First-principles data

- rhombohedral AlInPSb [#160]: PBE0 calculated smallest direct gap 1.237 eV
- orthorhombic Al2InSb2As [#44]: HSE06@PBE calculated smallest direct gap 1.193 eV
- Ga3AlB2N6 [Amm2]: HSE06@PBE calculated smallest direct gap 3.308 eV
- tetragonal Sc2LaS4I [#123]: HSE03 calculated smallest direct gap 1.333 eV
- trigonal Sn2TiS6 [#164], -0.8% (0001) biaxial strain: PBE+D3(BJ) calculated smallest direct gap 0.609 eV
- orthorhombic SnHfSi4Ge6 [#21]: r²SCAN calculated smallest direct gap 0.455 eV
- rhombohedral Ga2TeSe [#160]: PBE+D3 calculated smallest direct gap 0.282 eV; vs experiment: GaTe0.5Se0.5 (alloy, monoclinic, C2/m): band gap 1.8 eV (nanostructure, photoluminescence)
- orthorhombic HgCd2Te3 [#44]: GGA-PBEsol (remark: doubtful: the gap is so narrow that the bands may be crossed or inverted) calculated smallest direct gap 0.018 eV
- demicheleite-(Br) (bismuth sulfide bromide), +0.75% [010] uniaxial strain: PBE0@PBE calculated smallest direct gap 3.391 eV; vs experiment: BiSBr (Pnma): smallest direct gap 2.03 eV (film, photothermal deflection spectroscopy)
- rhombohedral Sb2S3 (antimony(III) sulfide) [#166], +2.4% (0001) biaxial strain: PBE+D3(BJ) (remark: doubtful: the gap is so narrow that the bands may be crossed or inverted) calculated smallest direct gap 0.112 eV; vs experiment: unstrained Sb2S3 (Pnma): smallest direct gap 1.72 eV (single crystal, direct, optical absorption)
- FeAs4 [C2/c], +3% biaxial strain in the (100) plane: PW91 (remark: doubtful: the gap is so narrow that the bands may be crossed or inverted) calculated smallest direct gap 0.263 eV
- monoclinic Ga7P6As [#8]: GGA-PBEsol calculated smallest direct gap 1.552 eV
- cubic GeTe [Fm-3m]: GGA-PBE calculated smallest direct gap 0.345 eV
- GaIn3Se3S, sheet, biaxially strained in plane by +0.75%: r²SCAN calculated smallest direct gap 1.816 eV
- cubic ZrOSe [#216]: HSE03 calculated smallest direct gap 2.157 eV
- NaCl-type potassium iodide: B3PW91 calculated smallest direct gap 5.388 eV; vs experiment: band gap 6.0 eV (rocksalt)
- monoclinic Al4P2AsSb [#8], -1.5% [010] uniaxial strain: PBE0@PBE calculated smallest direct gap 2.052 eV
- orthorhombic PdRb2Te2 [#71], +1.5% (001) biaxial strain: DFT-LDA calculated smallest direct gap 1.196 eV
- 3C-SiC [F-43m], -1.2% uniaxial strain along [001]: PBE0 calculated smallest direct gap 6.536 eV; vs experiment: unstrained SiC (3C, F-43m): smallest direct gap 6.0 eV (298 K)
- orthorhombic KNbO3 (potassium niobium oxide) [#38]: HSE06@PBE calculated smallest direct gap 4.628 eV
- tetragonal Zr2GeSiO8 [#82], -2.4% [110] uniaxial strain: HSE06@PBE calculated smallest direct gap 6.271 eV
- hexagonal PbTe (lead(II) telluride) [#194]: B3PW91 (remark: doubtful: the gap is so narrow that the bands may be crossed or inverted) calculated smallest direct gap 0.052 eV; vs experiment: PbTe (rocksalt, Fm-3m): smallest direct gap 0.32 eV (300 K, direct)
- Ge5SiN8 [I-4], -4.5% biaxial strain in the (100) plane, other dimensions held: HSE06@PBE calculated smallest direct gap 4.590 eV
- trigonal AlInN2 [#156], uniaxial strain ∥ [0001]: +1%, transverse dimensions constant: DFT-LDA calculated smallest direct gap 1.048 eV; vs experiment: Al0.5In0.5N (alloy, wurtzite, P63mc): optical gap 2.56 eV (film, sputtered on sapphire, degenerate n-type 10^20-10^21 cm-3, Burstein-Moss shifted)